{"formula": "vacancy-ordered double perovskite cesium hexachlorostannate", "case": "+2.4% biaxial strain in the (001) plane, other dimensions held", "xc": "GGA-PBEsol", "electron effective mass [m0]": 0.60}
{"formula": "YScIn2N4 (yttrium scandium indium nitride)", "sg": "R-3m, no. 166", "case": "-4.5% uniaxial strain along [11-20], other dimensions held", "xc": "AM05", "calculated energy gap [eV]": 1.43}
{"formula": "zinc-blende ZnS", "sg": "F-43m", "case": "-2.4% uniaxial strain along [110], other dimensions held", "xc": "HSE06@PBE", "calculated energy gap [eV]": 3.16, "measured": "unstrained ZnS (zincblende, F-43m): band gap = 3.7 eV (300 K)"}
{"formula": "Zr2Ir intermetallic", "sg": "I4/mcm, no. 140", "case": "+1% biaxial strain in the (001) plane", "xc": "r2SCAN meta-GGA", "DOS within ~0.2 eV of EF [states/eV per atom]": 1.020, "ΔE vs. the undeformed cell [meV/atom]": 3.908, "mean in-plane stress σ∥ (positive = tensile) [GPa]": 2.972}
{"formula": "CaPbSe2 (calcium lead selenide)", "sg": "P4/mmm, no. 123", "xc": "GGA-PBE", "frequency of the lowest Γ-point optical mode (negative values denote imaginary frequencies) [cm^-1]": 48.06}
{"formula": "Na3ScAs2 (sodium scandium arsenide)", "sg": "Cmmm, no. 65", "case": "at 4 GPa", "xc": "r2SCAN meta-GGA", "DOS within ~0.2 eV of EF [states/eV per atom]": 0.279}
{"formula": "cubic perovskite barium titanate", "case": "-1.5% biaxial strain in the (110) plane", "xc": "GGA-PBEsol", "electron effective mass [m0]": 0.55, "measured": "unstrained BaTiO3 (phase not stated): electron mass = 10 m_e (smallest effective mass, slightly oxygen-deficient)"}
{"formula": "TaVN2 (tantalum vanadium nitride)", "sg": "P-6, no. 174", "xc": "revTPSS", "calculated energy gap [eV]": 0.00}
{"formula": "BaPtGe (barium platinum germanide)", "sg": "P-6m2, no. 187", "xc": "TPSS", "remark": "doubtful", "average electron speed at the Fermi level [10⁵ m/s]": 3.557}
{"formula": "MnFeCo2", "sg": "P2/m", "case": "+1% uniaxial strain along [100]", "xc": "GGA-PBE", "unit-cell edge length a [Å]": 2.501, "cell length b [Å]": 4.005, "unit cell dimension c [Å]": 4.700, "crystallographic density Dx [g/cm^3]": 8.179, "mean nearest-neighbour distance [Å]": 2.449, "shortest Fe–X distance (X in the first shell) [Å]": 2.443}
{"formula": "TiWN2 (titanium tungsten nitride)", "sg": "R-3m, no. 166", "case": "at 4 GPa", "xc": "GGA-PBEsol", "calculated energy gap [eV]": 0.00}
{"formula": "Sc3Ga2Al3N8", "sg": "Cm", "xc": "MACE-MPA-0 (machine-learned potential)", "remark": "without LO-TO splitting", "highest-frequency Γ mode without LO–TO splitting [cm^-1]": 667}
{"formula": "YSc2InN4 (yttrium scandium indium nitride)", "sg": "P4mm, no. 99", "case": "at 5 GPa", "xc": "revPBE", "calculated energy gap [eV]": 0.47}
{"formula": "GeSi2O6", "sg": "C222, no. 21", "case": "-1% uniaxial strain along [001]", "xc": "rigid-ion Morse (force field)", "ΔE vs. the undeformed cell [meV/atom]": 0.405, "uniaxial stress (+ tensile, − compressive) [GPa]": -0.852}
{"formula": "KMgP (potassium magnesium phosphide)", "sg": "P4/nmm, no. 129", "case": "-1.5% biaxial strain in the (110) plane", "xc": "GW (G0W0@PBE)", "calculated minimum direct energy gap [eV]": 2.913}
{"formula": "In3B5N8", "sg": "C2, no. 5", "xc": "PET-OMat-S (machine-learned potential)", "atomic volume [Å3/atom]": 11.3}
{"formula": "fcc rhodium", "xc": "r2SCAN meta-GGA", "density of states at the Fermi level [states/eV per atom]": 1.240, "average electron speed at the Fermi level [10⁵ m/s]": 6.409, "Voigt–Reuss–Hill shear modulus [GPa]": 165.8, "Young's modulus E in the Hill approximation [GPa]": 416.6, "elastic modulus C11 [GPa]": 452.7, "elastic modulus C12 [GPa]": 200.9, "measured": "shear modulus = 149 GPa, Young's modulus = 379 GPa (fcc, 293 K), C11 = 412.6 GPa (single crystal, 300 K), C12 = 194 GPa (fcc, 300 K)"}
{"formula": "PbGe7 (lead germanide)", "sg": "P3m1, no. 156", "case": "+3.6% uniaxial strain along [1-100]", "xc": "GGA-PBE", "unit-cell edge length a [Å]": 4.271, "unit cell dimension c [Å]": 13.80, "crystallographic density Dx [g/cm^3]": 5.575, "mean nearest-neighbour distance [Å]": 2.541, "shortest Pb–X distance (X in the first shell) [Å]": 2.696, "distance from lead to the furthest atom in its first coordination sphere [Å]": 2.766}
{"formula": "ordered W0.5Mo0.5Se2", "sg": "Pmma, no. 51", "xc": "r²SCAN+rVV10", "calculated energy gap [eV]": 0.98, "measured": "W0.5Mo0.5Se2 (monolayer, P63/mmc): optical gap = 1.65 eV (monolayer, 12 K, photoluminescence)"}
{"formula": "ordered Na0.5Rb0.5Au", "sg": "Fm-3m, no. 225", "xc": "PET-OMAD-S (machine-learned potential)", "elastic modulus C11 [GPa]": 27.68, "elastic modulus C12 [GPa]": 18.07, "elastic modulus C44 [GPa]": -11.36}
{"formula": "hcp cobalt", "sg": "P63/mmc, no. 194", "case": "+1.2% biaxial strain in the (0001) plane", "xc": "GGA-PBEsol", "unit-cell edge length a [Å]": 2.484, "unit cell dimension c [Å]": 3.935, "crystallographic density Dx [g/cm^3]": 9.310, "mean nearest-neighbour distance [Å]": 2.435, "shortest Co–X distance (X in the first shell) [Å]": 2.435, "distance from cobalt to the furthest atom in its first coordination sphere [Å]": 2.484, "measured": "unstrained Co (α, hcp, P63/mmc): a = 2.502, c = 4.061 Å (298 K); unstrained Co (α, hexagonal, P63/mmc): density = 8.9 g/cm³"}
{"formula": "WTiO4 (tungsten titanium oxide)", "sg": "Cmmm, no. 65", "xc": "PET-OMat-S (machine-learned potential)", "remark": "doubtful: it relaxed to a cell whose proportions differ from the given one's by over 8%", "atomic volume [Å3/atom]": 11.5}
{"formula": "HfSnGe2O8", "sg": "I-4m2, no. 119", "xc": "GGA-PBE", "calculated energy gap [eV]": 2.10}
{"formula": "CeTi2Sn2Sb (cerium titanium tin antimonide)", "sg": "P4mm, no. 99", "xc": "MACE-MPA-0 (machine-learned potential)", "remark": "without LO-TO splitting", "highest-frequency Γ mode without LO–TO splitting [cm^-1]": 191}
{"formula": "FeIr intermetallic", "sg": "R-3m, no. 166", "case": "+1.5% biaxial strain in the (0001) plane", "xc": "GGA-PBE", "calculated energy gap [eV]": 0.00}
{"formula": "Sc5Ga2N7 (scandium gallium nitride)", "sg": "C2/m, no. 12", "xc": "GGA-PBEsol", "⟨d⟩ from the Ga site to its 6 NNs [Å]": 2.175}
{"formula": "PdPt3Si4 (palladium platinum silicide)", "sg": "Pm, no. 6", "case": "on the lattice of PdNi3Si4", "xc": "GGA-PBE", "DOS within ~0.2 eV of EF [states/eV per atom]": 0.213}
{"formula": "La2ScAlO6 (lanthanum scandium aluminum oxide)", "sg": "Pm, no. 6", "xc": "PET-OMat-S (machine-learned potential)", "Voigt–Reuss–Hill shear modulus [GPa]": 40.52, "Young's modulus E in the Hill approximation [GPa]": 105.5, "ν_VRH": 0.302, "longitudinal wave velocity of the polycrystalline aggregate [km s⁻¹]": 5.472, "isotropic aggregate VS [km s⁻¹]": 2.915, "Debye temperature from elastic wave velocities [K]": 388.7}
{"formula": "Ba2FeWO6 double perovskite", "sg": "Fm-3m, no. 225", "case": "+2% biaxial strain in the (001) plane", "xc": "r²SCAN+rVV10", "magnetization M [μB/atom]": 0.40}
{"formula": "wurtzite gallium arsenide", "sg": "P63mc, no. 186", "case": "+1.2% uniaxial strain along [0001]", "xc": "Tersoff (force field)", "remark": "without LO-TO splitting", "highest-frequency Γ mode without LO–TO splitting [cm^-1]": 347, "measured": "GaAs (P63mc): highest zone-centre phonon = 267 cm⁻¹ (nanostructure, Raman scattering at room temperature)"}
{"formula": "LiPdGa2 intermetallic", "sg": "Fm-3m, no. 225", "case": "at 15 GPa", "xc": "DFT-LDA", "DOS within ~0.2 eV of EF [states/eV per atom]": 0.215, "average electron speed at the Fermi level [10⁵ m/s]": 10.73}
{"formula": "ordered ZnS0.4Se0.6", "sg": "I-4m2, no. 119", "case": "+0.5% biaxial strain in the (100) plane", "xc": "GGA-PBE", "unit cell dimension c [Å]": 28.22, "crystallographic density Dx [g/cm^3]": 4.668, "mean nearest-neighbour distance [Å]": 2.421, "shortest S–X distance (X in the first shell) [Å]": 2.386, "distance from sulfur to the furthest atom in its first coordination sphere [Å]": 2.392, "out-of-plane strain ε⊥ for the (100) orientation [%]": -0.349}